Simulation summary

Compound & Space group & System & Functional & Remark & Result & measured \\
\hline
SnSi4C5 & P3m1 & neutral silicon vacancy (site 1 of 4), 30-atom cell & GGA-PBEsol & doubtful: the moment doesn't fit the electron count, so bands are partly filled on this k-mesh & calculated widest gap in the density of states around E_F 0.607 eV; calculated E_LUMO − E_HOMO 0.000 eV & - \\
CaMgAsI & Pmm2 & - & B3LYP & - & calculated widest gap in the density of states around E_F 2.357 eV; calculated E_LUMO − E_HOMO 2.357 eV & - \\
LaLuSi2O7 & C2 & aluminum on the silicon site, 25% Al & HSE06 & - & calculated widest gap in the density of states around E_F 5.531 eV; calculated E_LUMO − E_HOMO 0.414 eV; net spin magnetic moment per cell 1 Bohr magnetons; highest spin magnetic moment among all atomic sites 0.541 Bohr magnetons & - \\
α-Si3N4 & - & neutral oxygen in an interstitial position, 28-atom cell & PBE+D3 & - & calculated widest gap in the density of states around E_F 3.848 eV; calculated E_LUMO − E_HOMO 3.848 eV & undoped Si3N4 (P31c): optical gap = 5.6 eV (powder, diffuse reflectance edge) \\